When rhombohedral MgFeHfVO$_{6}$ in R3 (start: HSE06) is calculated with DFT (HSE06), the band gap of the HSE06 run from which G0W0 starts is 2.36 eV.
We ran r2SCAN+rVV10 on orthorhombic Cu$_{2}$O(NO$_{3}$)F in Fdd2 and found that its net moment is 0.00 μB/atom.
When cubic Fe$_{3}$IrO$_{6}$ in Ia$\bar{3}$ is calculated with r2SCAN+U, the density is 7.13 g/cm³.
We ran r2SCAN on orthorhombic ReCoB in Pnma and found that its energy of formation is -0.22 eV/atom.
When monoclinic ordered Sn$_{0.5}$Ge$_{0.5}$O$_{2}$ in P2/c is calculated with PET-MAD, harmonic, on a structure that the potential relaxed and DFT didn't, the lowest optical phonon at Γ (negative if imaginary) by a learned potential is 155 cm⁻¹, the highest phonon at Γ without the LO shift by a learned potential is 785 cm⁻¹, the lowest phonon among the waves that double the cell (negative if imaginary) by a learned potential is 96 cm⁻¹, the most imaginary phonon (negative, or 0 if there is none) by a learned potential is 0 cm⁻¹, the top of the phonon spectrum by a learned potential is 799 cm⁻¹ and the mean phonon frequency by a learned potential is 416 cm⁻¹.
When orthorhombic Cs$_{3}$RbPb$_{2}$Sn$_{2}$ in Ibca is calculated with HSE06, the computed least direct gap is 0.93 eV.
When rhombohedral MgZrO$_{3}$ in R3c is calculated with AFQMC on the volume (with the RPA's size correction), the bulk modulus by AFQMC is 164 GPa, the volume by AFQMC is 11.50 Å³ per atom and the correction by AFQMC to the volume is 0.1 %.
We ran r2SCAN on Y2RuO6 in P212121 and found that its net moment is 0.22 μB/atom.
We ran r2SCAN on monoclinic MgAl$_{2}$GeO$_{6}$ in P2$_{1}$/c and found that its computed band gap is 3.94 eV.
We ran r2SCAN on ZnSiO2 in P-3 and found that its net moment is 0.00 μB/atom.
We ran r2SCAN on triclinic LiV$_{2}$C$_{21}$S$_{4}$ in P1 and found that its energy of formation is -0.28 eV/atom.
We ran r2SCAN on tetragonal Ba$_{2}$SrGe$_{2}$ in P4/mbm and found that its net moment is 0.00 μB/atom.
When trigonal AlSnNbO$_{6}$ in P321 (no spin) is calculated with r2SCAN+U+rVV10, the energy of formation is -2.76 eV/atom.
We ran r2SCAN+rVV10 on orthorhombic GaSn$_{2}$Sb in Pmn2$_{1}$ and found that its energy of formation is -0.08 eV/atom.
We ran HSE06 on orthorhombic CsClO$_{4}$ in Pnma and found that its computed least direct gap is 7.77 eV.
When trigonal HfO$_{2}$ in P$\bar{3}$1m is calculated with r2SCAN+U, the computed least direct gap is 4.51 eV. As measured, HfO2 (monoclinic, P21/c) has a smallest direct gap of 5.61 eV (powder, 300 K, diffuse reflectance).